Computed values

| Compound | Space group | Case | Theory | Remark | Volume per atom [Å³ per atom] | measured |
|---|---|---|---|---|---|---|
| FeNbP | F4̄3m, no. 216 | - | PET-OMat-S (machine-learned potential) | - | 14.4 | - |
| NbHfP₂ | P6̄m2, no. 187 | - | MACE-MPA-0 (machine-learned potential) | - | 16.8 | - |
| Sb₄S₃Te₃ | C2/m, no. 12 | at 1 GPa | PBE+D3(BJ) | - | 27.5 | - |
| MoW₃S₂Se₆ | Pm, no. 6 | +4.5% uniaxial strain along [010] | optB88-vdW | - | 21.2 | - |
| Fe4Co3Pd | Cmmm | - | DFT (PBE) | - | 12.2 | - |
| Cd3Hg2Se5 | I-4m2 | - | PET-OMat-S (machine-learned potential) | - | 30.3 | - |
| Mo2PtAg | Pmm2 | -1.2% uniaxial strain along [010] | EAM (force field) | - | 16.6 | - |
| zincblende iron(II) oxide | - | - | DFT (PBEsol) | not the ground state | 11.7 | FeO (R-3m): volume = 10.04 Å³/atom (12 K, diffraction) |
| TaLi₂AsO₆ | R3, no. 146 | - | MACE-MPA-0 (machine-learned potential) | - | 10.0 | - |
| Hg₅S₄Se | Cm, no. 8 | - | DFT (PBEsol) | - | 26.2 | - |
| MoSSe | P6̄m2, no. 187 | +0.8% biaxial strain in the (0001) plane | PET-MAD-S 1.6+D3(BJ) (machine-learned potential) | - | 19.4 | - |
| SnPbSe₂ | R3̄m, no. 166 | +2.4% uniaxial strain along [11-20] | DFT (PBEsol) | - | 28.0 | - |
| Cd₂BaP₂ | P3̄m1, no. 164 | - | DFT (PBE) | - | 26.2 | - |
| TaW2N3 | P-6m2 | -1% biaxial strain in the (0001) plane | DFT (PBE) | - | 10.4 | - |
| Na₆CTe | P6̄m2, no. 187 | - | DFT (PBE) | - | 25.9 | - |
| BiAgSbCl | R3m, no. 160 | at 1 GPa | PBE+D3(BJ) | - | 32.0 | - |
| Ag₂ClBr | Imma, no. 74 | +1.2% biaxial strain in the (001) plane | DFT (PBE) | - | 23.7 | - |
| PtCuAl2 | P2/m | - | DFT (PBEsol) | - | 14.0 | - |
| hexagonal Rb3Bi | P63/mmc | - | DFT (PBEsol) | - | 47.8 | - |
| TaVSe5 | Pm | -1% biaxial strain in the (001) plane | PET-OMat-S+D3(BJ) (machine-learned potential) | - | 26.9 | - |
| NbTaY₂O₈ | C2, no. 5 | -0.75% biaxial strain in the (100) plane | MACE-MPA-0 (machine-learned potential) | - | 12.6 | - |
| beta-copper(I) chloride | - | -1.6% uniaxial strain along [1-100] | PET-OMAD-S+D3(BJ) (machine-learned potential) | - | 17.8 | unstrained CuCl (P63mc): volume = 21.25 Å³/atom (diffraction) |
| aluminum antimonide | - | +3% biaxial strain in the (001) plane | DFT (PBEsol) | - | 30.0 | unstrained AlSb (F-43m): volume = 28.86 Å³/atom (diffraction) |
| AgCu5I6 | Pm | -0.75% uniaxial strain along [010] | DFT (PBE) | - | 29.2 | - |
| Ge₂BiSbTe₅ | R3m, no. 160 | -0.5% biaxial strain in the (0001) plane | rev-vdW-DF2 | - | 31.0 | - |
| YNa₂Se₂F | Cmmm, no. 65 | - | SevenNet-0 (machine-learned potential) | - | 24.3 | - |
| ReMoW₂S₈ | P3m1, no. 156 | -0.8% biaxial strain in the (11-20) plane | PBE+D3(BJ) | - | 17.0 | - |
| Ni₂Fe | I4/mmm, no. 139 | - | EAM (force field) | - | 11.1 | - |
| Sr2HfLaO6 | Fm-3m | - | DFT (LDA) | - | 15.6 | - |
| Sn₂ScTaBe₂ | P3̄m1, no. 164 | at 4 GPa | DFT (PBE) | - | 16.8 | - |
| Ga₂InSb₂As | P3m1, no. 156 | at 6 GPa | DFT (r2SCAN) | - | 26.3 | - |
| SnGe | F222, no. 22 | - | DFT (PBEsol) | - | 22.7 | - |